Calculations on cubic Cu5La in No. 216 with HSE06 hybrid DFT yield a formation energy from the elements of -0.12 eV per atom. In the lab, Cu5La (P6/mmm) shows a formation enthalpy of -75.7 kJ/mol (298 K).
Calculations on trigonal Be4Cd2Se3Te3 in No. 156 with DFT (PBEsol) yield a hole effective mass (harmonic mean over directions) of 0.342 mₑ.
Calculations on monoclinic SnWSSe3 in No. 8 with r²SCAN+rVV10 yield a ⟨d_NN⟩ (W site, 6-fold coordination) of 2.515 Å.
With DFT-LDA, we obtain for monoclinic InCdAgSe3 in No. 8 (ordered Cm structure with 57% unlike-atom pairs) (remark: doubtful: it includes the strain energy of another functional's geometry) an energy relative to the Cm ordering with 71% unlike pairs of 3.365 meV atom⁻¹.
Calculations on rhombohedral W2CrTaC3 in No. 160 (at 12 GPa) with r2SCAN meta-GGA yield a volumetric change of -3.385 %.
With DFT-LDA, we obtain for rhombohedral ZrHf5Se3 in No. 146 an average volume per atom of 20.1 Å^3/atom.
With DFT (PBEsol), we obtain for tetragonal CuRuW in No. 107 (remark: doubtful: two programs disagree under PBEsol) an imaginary refractive index (193 nm) of 2.650.
With r2SCAN meta-GGA, we obtain for tetragonal Fe3RuTi4 in No. 139 (ordered I4/mmm structure with 42% unlike-atom pairs) a formation energy from the elements of -0.38 eV per atom.
With OFR2, we obtain for trigonal CrKS2O8 in No. 147 a magnetic moment per atom of 0.25 μ_B/atom. In experiments on it, the saturation moment per atom is 0.25 μB (powder, 1.8 K, magnetisation against field).
With WC, we obtain for wurtzite InP in No. 186 a theoretical minimum direct energy gap of 0.523 eV. When InP (P63mc) is measured, the band gap is 1.42 eV (nanostructure, 300 K, photoluminescence).
Calculations on tetragonal Mg4NaBa3 in No. 123 (constrained to the Ba3SrMg4 lattice) with HSE12s yield a theoretical E_gap of 0.00 eV.
Calculations on hexagonal delafossite CuYO2 (-1.5% biaxial strain parallel to (0001)) with GW (G0W0@r²SCAN) yield an onset of the high-absorption region (α ≥ 10/μm) of 3.801 eV, a reflectance (589 nm) of 13.68 %, a refractive index at a wavelength of 589 nm of 2.174, an imaginary refractive index (589 nm) of 0.000, a refractive index at a wavelength of 193 nm of 1.831 and an imaginary refractive index (193 nm) of 0.387.
Calculations on trigonal MoK2F6 in No. 164 with WC+SOC yield a magnetic moment per atom of 0.22 μ_B/atom.
With mBJ, we obtain for trigonal Ba3As2S8 in No. 164 (+0.75% biaxial strain parallel to (0001)) a conduction-band effective mass of 0.49 mₑ.
With PBEsol+SOC, we obtain for TiAg6Al in Pmm2 a magnetic moment per atom of 0.05 μ_B/atom.
With DFT (PBEsol), we obtain for a 2D slab of AlSe (remark: without LO-TO splitting) a highest Γ-point phonon frequency of 457 cm⁻¹.